Simulation summary

crystal & symmetry & system & theory & remark & result & lab value \\
\hline
CuGa2AsTe2 & I-4m2 & (001) surface & r²SCAN+rVV10 & - & surface energy 0.5 J/m2 & - \\
Ba3Tl2P4 & #15 & - & HSE06 & - & theoretical band gap 1.2 eV & - \\
Pt8Cu & #139 & (100) facet & r²SCAN & - & work function 5.3 eV & - \\
HgCd2Se2S & #36 & (110) facet & band alignment in G0W0 (on r²SCAN's bands) & - & ionisation energy by G0W0 at the most stable face 6.60 eV; electron affinity by G0W0 5.32 eV & - \\
Ta5C4N & R3m & - & r²SCAN & - & bulk modulus 337 GPa & - \\
boron nitride & #187 & - & HSE06 & - & theoretical band gap 5.0 eV & BN (hexagonal, P63/mmc): band gap 5.97 eV (bulk) \\
NiAs-type nickel bismuthide & - & - & r²SCAN & - & density 11.56 g/cm³; cohesive energy 3.44 eV/atom; states at Fermi level 0.626 per eV per atom & - \\
Li10Mg3Zn7N10 & C222 & - & r²SCAN & - & magnetic moment 0.0 μB/atom & - \\
PtZn3 & #8 & (111) facet & r²SCAN & - & surface energy 1.3 J/m2 & - \\
chalcopyrite lithium aluminum telluride & - & - & HSE06+D3 & - & theoretical least direct gap 2.94 eV; theoretical band gap with spin-orbit coupling 2.69 eV; density 4.29 g/cm³; energy above competing phases -49 meV/atom & - \\
keatite (SiO2) & P43212 & - & r²SCAN & - & density 2.45 g/cm³; energy above competing phases 11 meV/atom; cohesive energy 6.46 eV/atom & SiO2 (hexagonal): density 2650 kg/m³ (298 K); SiO2 (α-quartz, P3221): cohesive energy 1859 kJ/mol, or 6.4226 eV per atom (298 K, enthalpy of atomisation from thermochemical data) \\
RuSiTe & #14 & - & r²SCAN+rVV10 & - & density 7.49 g/cm³; energy above competing phases 271 meV/atom; cohesive energy 4.89 eV/atom; states at Fermi level 0.57 per eV per atom & - \\
ZrOsB & #189 & (30-31) facet & r²SCAN & - & surface energy 3.0 J/m2 & - \\
Ta2CCl & R-3m & - & r²SCAN & - & formation energy -0.9 eV/atom & - \\
Tl3LaO3 & C2/m & - & r²SCAN+rVV10 & - & magnetic moment 0.0 μB/atom & - \\
Ti2Ge3Si & #20 & - & r²SCAN & +1.46 eV on another face & adsorption energy of H less that of Cl by r2SCAN 1.72 eV & - \\
rock salt lanthanum monoxide & - & (211) facet & r²SCAN+rVV10 & - & surface energy 1.4 J/m2 & - \\
MgCN2 & R-3m & B on C's site & r²SCAN+rVV10, against HSE06's band edges & - & defect's acceptor level, above the valence-band top 1.47 eV; defect's deepest level, from the nearer band edge 1.47 eV; peak energy of the acceptor's emission 2.76 eV; defect's classical barrier to capture 2.34 eV & - \\
Zr3N2Se2 & #194 & (0001) facet & r²SCAN & - & surface energy 0.0 J/m2 & - \\
Mn4BBi2 & #140 & - & a learned potential, on slabs that it relaxed and DFT didn't & - & mean surface energy of the equilibrium shape, from slabs that a learned potential relaxed and DFT didn't 0.84 J/m²; share of the equilibrium shape on its main form of face, from slabs that a learned potential relaxed and DFT didn't 61 %; flatness of the equilibrium shape, from slabs that a learned potential relaxed and DFT didn't 1; elongation of the equilibrium shape, from slabs that a learned potential relaxed and DFT didn't 1.49; sphericity of the equilibrium shape, from slabs that a learned potential relaxed and DFT didn't 0.88 & - \\
Pr3Cu4Sn4 & Immm & - & r²SCAN & - & density 7.84 g/cm³; energy above competing phases -16 meV/atom; states at Fermi level 0.21 per eV per atom & - \\
Sc3Ru2GaGe2 & #63 & - & r²SCAN & - & volume 18 Å³/atom & - \\
Sc2CuAl3 & #166 & (10-14) facet & r²SCAN & - & surface energy 1.6 J/m2 & - \\
Hf4Zr2Sn3N4 & Pmm2 & - & r²SCAN & - & shear modulus 88 GPa; Young's modulus 221 GPa & - \\
monoclinic fergusonite-type holmium niobate & - & - & r²SCAN & - & bulk modulus 159 GPa & bulk modulus 185 GPa (fergusonite, monoclinic, 300 K, high-pressure powder XRD) \\
Rb2BeSiO4 & F-43m & (110) surface & r²SCAN & - & surface energy 0.4 J/m2 & - \\
Ba7PbCu4Ir4O24 & #3 & - & r²SCAN+U & - & volume 13 Å³/atom & - \\
chalcopyrite BeCN2 & I-42d & - & r²SCAN+rVV10 & - & volume 6 Å³/atom & - \\
Cs4Rb2C32Te9 & #25 & - & r²SCAN+rVV10 & - & volume 21 Å³/atom & - \\
SrSnN2 & I-42d & - & r²SCAN & - & theoretical band gap 1.6 eV & - \\
PbAsO2I & #9 & - & HSE06+D3 & - & theoretical least direct gap 2.88 eV; theoretical band gap with spin-orbit coupling 2.22 eV; density 6.96 g/cm³; energy above competing phases 57 meV/atom & - \\
Ca4ReN4 & #2 & - & r²SCAN & - & largest atomic moment 0.16 μB; magnetisation 0.00 T; lead of parallel spins over the best other order -24 meV per magnetic atom & - \\